Computed values

TlAg2AlF6 in R-3
functional: r2SCAN + spin-orbit coupling
r2SCAN gap with the coupling: 3.04 eV

TaNi3Zn2 in P4/mmm
functional: r²SCAN
reflectance (450 nm): 49 %
reflectance (550 nm): 55 %
reflectance (633 nm): 63 %
reflectance (650 nm): 63 %

TlWF6 in P-1
functional: HSE06
theoretical least direct gap: 2.04 eV

Ca4InGe in C2/c
functional: r²SCAN
volume: 31.3 Å³ per atom

BaCu in P63/mmc
functional: r2SCAN+rVV10
mean Bader charge (Ba): 0.74 e
mean Bader charge (Cu): -0.74 e

Na3Pm2BiTe6 in C2/m
functional: r2SCAN+rVV10
electron mass (at 9° from the normal to the ab plane): 0.62 m_e
electron mass (at 9° from a): 0.82 m_e
electron mass (along b): 0.91 m_e

NbBr3 in P-1
functional: r2SCAN+rVV10
hole mass (at 2° from [1−10]): 0.72 m_e
hole mass (at 5° from [110]): 3.1 m_e
hole mass (at 4° from the normal to the ab plane): 18 m_e

Ba4Zn2In in R-3m
functional: r²SCAN
energy of formation: -0.23 eV per atom

Cs3GeTe3 in C2/c
functional: r2SCAN+rVV10
volume: 43.5 Å³ per atom
measured: volume 43.44 Å³/atom (diffraction)

ZrTiRh in Imma
functional: r²SCAN
absorption of a small sphere in water (400 to 700 nm): 12 μm²/μm³
absorption of a small sphere in water (700 to 1350 nm): 3.7 μm²/μm³

MoNi2Pt in Pnma
functional: r²SCAN
states at the Fermi level: 0.76 per eV per atom

CaPdAgAu in I-4m2
functional: r²SCAN
width of hyperbolic range: 0.00 eV
mean interband ε2 from 800 to 2500 nm: 23

Na4Ca2TiP4 in Cc
functional: r²SCAN
volume: 23.7 Å³ per atom

Ca3Mg3InGa2 in P-62m
functional: r²SCAN
states at the Fermi level per eV per atom of its element (Ca 3d): 0.41
states at the Fermi level per eV per atom of its element (In 5s): 0.028
states at the Fermi level per eV per atom of its element (In 5p): 0.81
states at the Fermi level per eV per atom of its element (Ga 4s): 0.013
states at the Fermi level per eV per atom of its element (Ga 4p): 1.00

ScRhIrGa in F-43m
functional: r²SCAN
bulk modulus: 196 GPa

Ba2Sr3Nb10O30 in P1
functional: r²SCAN
electrons per atom (filled shells, Ba 5p): 5.9
band centre from the valence band top (filled shells, Ba 5p): -10.88 eV
electrons per atom (filled shells, Nb 4d): 2.5
band centre from the valence band top (filled shells, Nb 4d): -3.85 eV
electrons per atom (filled shells, O 2p): 4.9
band centre from the valence band top (filled shells, O 2p): -2.42 eV